We ran r2SCAN on zirconium cobalt silicide (Zr₂CoSi₂) in #12 (uniaxial [100] strain of -3%) and found that its lattice parameter along the a axis is 9.621 angstrom, its b is 3.923 angstrom, its unit-cell parameter c is 9.413 angstrom, its volumetric mass density is 6.300 g/cc, its ⟨d_NN⟩ is 2.465 angstrom and its smallest first-neighbour distance of silicon is 2.255 angstrom.
We ran r2SCAN on barium lead fluoride (BaPb₂F₆) in #71 and found that its lattice parameter along the a axis is 4.264 angstrom, its b is 6.008 angstrom, its unit-cell parameter c is 12.72 angstrom, its volumetric mass density is 6.785 g/cc, its ⟨d_NN⟩ is 2.566 angstrom and its smallest first-neighbour distance of lead is 2.548 angstrom.
When gallium antimonide (Ga₂Sb) in #194 is calculated with r2SCAN, the lattice parameter along the a axis is 5.031 angstrom, the unit-cell parameter c is 6.013 angstrom, the volumetric mass density is 6.581 g/cc, the ⟨d_NN⟩ is 2.939 angstrom, the smallest first-neighbour distance of gallium is 2.905 angstrom and the maximum first-shell bond length around gallium is 3.271 angstrom.
When Heusler Co₂MnSb is calculated with r2SCAN, the lattice parameter along the a axis is 5.974 angstrom, the volumetric mass density is 9.179 g/cc, the ⟨d_NN⟩ is 2.587 angstrom, the smallest first-neighbour distance of cobalt is 2.587 angstrom and the maximum first-shell bond length around cobalt is 2.587 angstrom.
When the Ta-Ti-Ru compound TaTi₂Ru₃ in #123 is calculated with r2SCAN, the lattice parameter along the a axis is 3.092 angstrom, the unit-cell parameter c is 9.305 angstrom, the volumetric mass density is 10.82 g/cc and the ⟨d_NN⟩ is 2.672 angstrom.
When Nb (niobium metal) in #70 (pressurized to 3 GPa) is calculated with PBEsol, the lattice parameter along the a axis is 2.719 angstrom, the b is 5.312 angstrom, the unit-cell parameter c is 9.721 angstrom, the volumetric mass density is 8.791 g/cc, the ⟨d_NN⟩ is 2.719 angstrom and the smallest first-neighbour distance of niobium is 2.719 angstrom. In the lab, Nb (bc cubic, Im-3m) at ambient pressure shows a density of 8.57 g/cm³ (293 K).
When titanium tantalum niobium carbide (Ti₂TaNbC₄) in #10 is calculated with r2SCAN, the lattice parameter along the a axis is 5.382 angstrom, the b is 3.119 angstrom, the unit-cell parameter c is 5.397 angstrom, the volumetric mass density is 8.120 g/cc, the ⟨d_NN⟩ is 2.192 angstrom and the conventional unit cell angle β is 109.5 deg.
We ran r2SCAN on radium lead selenide (RaPbSe₂) in #166 and found that its lattice parameter along the a axis is 4.615 angstrom, its unit-cell parameter c is 22.49 angstrom, its volumetric mass density is 7.099 g/cc and its ⟨d_NN⟩ is 3.215 angstrom.
When CdZnSeTe in #156 is calculated with r2SCAN, the lattice parameter along the a axis is 4.307 angstrom, the unit-cell parameter c is 21.45 angstrom, the volumetric mass density is 5.555 g/cc and the ⟨d_NN⟩ is 2.591 angstrom.
When K₂MgGeSe₄ in #121 (+1.2% equibiaxial strain in (110)) is calculated with r2SCAN, the lattice parameter along the a axis is 8.085 angstrom, the unit-cell parameter c is 6.756 angstrom, the volumetric mass density is 3.693 g/cc, the ⟨d_NN⟩ is 2.663 angstrom, the smallest first-neighbour distance of magnesium is 2.626 angstrom and the maximum first-shell bond length around magnesium is 2.627 angstrom.
We ran r2SCAN on the Cu-Sn compound Cu₃Sn in #194 (-2% equibiaxial strain in (0001)) and found that its lattice parameter along the a axis is 5.426 angstrom, its unit-cell parameter c is 4.332 angstrom, its volumetric mass density is 9.304 g/cc, its ⟨d_NN⟩ is 2.593 angstrom, its smallest first-neighbour distance of copper is 2.552 angstrom and its maximum first-shell bond length around copper is 2.873 angstrom. As measured, unstrained Cu3Sn (phase not stated) has a density of 8.9 g/cm³ (298 K).
When Ti2RuSi2 in Immm (-0.8% biaxial strain in the (001) plane) is calculated with r2SCAN, the lattice parameter along the a axis is 3.744 angstrom, the b is 5.048 angstrom, the unit-cell parameter c is 7.669 angstrom, the volumetric mass density is 5.796 g/cc, the ⟨d_NN⟩ is 2.442 angstrom and the smallest first-neighbour distance of ruthenium is 2.326 angstrom.
When TiGeSi2O8 in Immm (-1.6% biaxial strain in the (001) plane) is calculated with r2SCAN, the lattice parameter along the a axis is 5.493 angstrom, the b is 6.021 angstrom, the unit-cell parameter c is 6.220 angstrom, the volumetric mass density is 4.918 g/cc, the ⟨d_NN⟩ is 1.786 angstrom and the smallest first-neighbour distance of germanium is 1.834 angstrom.
When yttrium scandium niobium germanide (YScNb₂Ge₂) in #99 is calculated with r2SCAN, the lattice parameter along the a axis is 3.978 angstrom, the unit-cell parameter c is 7.644 angstrom, the volumetric mass density is 6.383 g/cc and the ⟨d_NN⟩ is 2.823 angstrom.
We ran r2SCAN on the Sc-Ni-Al compound ScNiAl in #189 and found that its lattice parameter along the a axis is 6.766 angstrom, its unit-cell parameter c is 3.573 angstrom, its volumetric mass density is 4.593 g/cc and its ⟨d_NN⟩ is 2.568 angstrom.
We ran r2SCAN on MoP₂ (molybdenum diphosphide) in #36 (uniaxial [100] strain of -1.5%) and found that its lattice parameter along the a axis is 3.115 angstrom, its b is 11.22 angstrom, its unit-cell parameter c is 5.020 angstrom, its volumetric mass density is 5.975 g/cc, its ⟨d_NN⟩ is 2.266 angstrom and its smallest first-neighbour distance of molybdenum is 2.473 angstrom. As measured, MoP2 (Cmc21) has a = 3.145, b = 11.184, c = 4.984 Å (X-ray powder diffraction, on the paper's own axes).